Simulation summary

| formula | space group | case | theory | remark | result | measured |
|---|---|---|---|---|---|---|
| Magnéli phase W10O29 | - | - | PBE0 | - | E_form -2.11 eV per atom | formation enthalpy = -16200 kJ/mol for W20O58 (monoclinic) |
| SbSBr | Pnma | - | PBE | - | lattice parameter a 8.576 Å; cell length b 3.990 Å; unit-cell parameter c 10.885 Å | a = 8.2, b = 3.95, c = 9.7 Å (diffraction, on the paper's own axes) |
| rubidium hexaiodotellurate (Rb2TeI6) | Fm-3m | - | AM05 | - | lattice parameter a 11.819 Å | - |
| ZnNa2Ge2S6 | Cc | - | vdW-DF2 | - | cell volume per atom 25.2 Å³ per atom | volume = 22.68 Å³/atom (293 K, diffraction) |
| zero-dimensional perovskite Cs4PbBr6 | R-3c | - | r²SCAN+rVV10 | - | lattice parameter a 13.597 Å; unit-cell parameter c 17.244 Å | a = 13.73, c = 17.32 Å (trigonal, hexagonal setting, powder X-ray diffraction) |
| titanite-type CaSi2O5 | - | - | BLYP, Reuss's bound, as under hydrostatic pressure | - | bulk modulus B_0 149 GPa | bulk modulus = 178.2 GPa (titanite A2/a, isothermal, A2/a phase stable above about 0.2 GPa, K' fixed at 4, high-pressure X-ray diffraction) |
| zinc tungstate (ZnWO4) | P2/c | structure from r2SCAN relaxation | an optimally tuned hybrid with spin-orbit coupling | - | calculated bandgap energy 4.82 eV | - |
| orthorhombic palladium disulfide | Pbca | - | r²SCAN+D4 | - | E_form -0.37 eV per atom | formation enthalpy = -19.4 kcal/mol (298 K) |
| LuLa3Se6 | Pnnm | geometry: r2SCAN-rVV10 | DD-r²SCANH with spin-orbit coupling | - | calculated minimum direct energy gap 1.23 eV | band gap = 1.26 eV (powder, diffuse reflectance) |
| spinel Sc2CdS4 | - | structure from r2SCAN relaxation | r²SCANh | - | calculated bandgap energy 1.98 eV | band gap = 2.3 eV (spinel) |
| Ba2ZnWO6 | Fm-3m | - | BEEF-vdW | - | E_form -2.49 eV per atom | - |
| monoclinic MnCuO2 | - | - | optB88-vdW | - | bulk modulus B_0 120 GPa | bulk modulus = 116 GPa (monoclinic distorted delafossite, powder, synchrotron XRD in diamond anvil cell) |
| Ir3Ge7-type molybdenum antimonide | - | - | LDA | - | cell volume per atom 21.3 Å³ per atom | - |
| Fe3Al2Si3O12 | Ia-3d | - | PBEsol | - | orientation-averaged shear modulus G 71.9 GPa; isotropic Young's modulus 189 GPa; isotropic Poisson's ratio 0.315; elastic constant C11 278 GPa; elastic constant C12 117 GPa; elastic constant C13 117 GPa | shear modulus = 99 GPa (almandine garnet), Young's modulus = 241.8 GPa (almandine), Poisson's ratio = 0.27 (almandine, 298 K, average over crystal directions), C11 = 304.8 GPa (almandine garnet, single crystal, 293 K, natural garnet), C12 = 112.3 GPa (almandine garnet, single crystal, 293 K, natural garnet) |
| indium(III) telluride (In2Te3) | Imm2 | - | optB88-vdW | - | E_form -0.28 eV per atom | In2Te3 (cubic, F-43m): formation enthalpy = -191 kJ/mol |
| KTO (KTaO3) | Pm-3m | - | PBE0 | - | ε_inf 4.48 | electronic permittivity = 4.592 |
| cubic titanium tetrabromide | - | - | rVV10 | - | lattice parameter a 11.053 Å | a = 11.258 Å (cubic, X-ray diffraction) |
| potassium zinc cyanide (K2Zn(CN)4) | Fd-3m | - | r²SCAN+D4 | - | calculated bandgap energy 6.55 eV | - |
| spinel LiTi2O4 | Fd-3m | - | PBE+D3 | the same as without the splitting, since it is a metal in PBE+D3 | highest Γ-point phonon frequency including LO-TO splitting 629 cm⁻¹ | - |
| Ba6Al4(B6O13)(B6O14)(BO3)2 | P-1 | on the r2SCAN structure | GLLB-SC | - | calculated minimum direct energy gap 8.50 eV | - |
| chalcopyrite cadmium silicon phosphide | - | - | optB86b-vdW | - | bulk modulus B_0 79 GPa | bulk modulus = 97 GPa (chalcopyrite) |
| CuCaP2O7 | P2_1/c | - | r²SCANh | - | lattice parameter a 5.218 Å; cell length b 8.028 Å; unit-cell parameter c 13.242 Å; lattice parameter β 111.63 ° | - |
| rock-salt rubidium chloride | Fm-3m | - | LDA | - | lattice parameter a 6.377 Å | a = 6.54 Å (rock salt, 298 K) |
| hexagonal titanium diboride | - | - | r²SCAN0 | - | orientation-averaged shear modulus G 285 GPa; isotropic Young's modulus 638 GPa; isotropic Poisson's ratio 0.120; elastic constant C11 716 GPa; elastic constant C12 79.1 GPa; elastic constant C13 111 GPa | shear modulus = 259 GPa (hexagonal, average shear modulus), Young's modulus = 560 GPa (hexagonal), Poisson's ratio = 0.11 (polycrystal), C11 = 660 GPa (single crystal, dynamic resonance), C12 = 48 GPa (single crystal, dynamic resonance), C13 = 98.4 GPa (single crystal, 300 K, rectangular parallelepiped resonance) |
| Ag5SbS4 | Cmc21 | - | B3LYP | it relaxed far from the starting structure | cell volume per atom 25.8 Å³ per atom | volume = 20.80 Å³/atom (diffraction) |
| rutile titanium dioxide | P4_2/mnm | - | revPBE+D3 | - | lattice parameter a 4.604 Å; unit-cell parameter c 2.956 Å | a = 4.6 Å (rutile) |
| RbBi2 | Fd-3m | - | PBEsol | - | cell volume per atom 35.9 Å³ per atom | - |
| potassium tetraborate (K2B4O7) | P-1 | - | RPBE | - | cell volume per atom 13.1 Å³ per atom | volume = 11.92 Å³/atom (diffraction) |
| scheelite-type lead molybdate | - | - | B3LYP | of the electrons alone, at long wavelengths | refractive index 2.10; optical birefringence 0.0697 | refractive index = 2.4 (wulfenite, at 589 nm), size of the birefringence = 0.122 (wulfenite, at 589 nm) |
| ilmenite iron(II) titanate | R-3 | - | rev-vdW-DF2 | - | magnetic moment 0.80 μB/atom | - |
| Be | P63/mmc | - | r²SCAN0 | - | elastic constant C33 420 GPa; elastic constant C44 184 GPa; elastic constant C66 138 GPa | C33 = 336 GPa (hexagonal, single crystal, 298 K, adiabatic), C44 = 162.5 GPa (hcp, single crystal, 298 K), C66 = 132.8 GPa (hexagonal, single crystal, 298 K) |
| PtLa | Cmcm | - | r²SCAN | - | E_form -1.28 eV per atom | formation enthalpy = -199 kJ/mol, or -1.03 eV/atom (298 K, high temperature calorimetry) |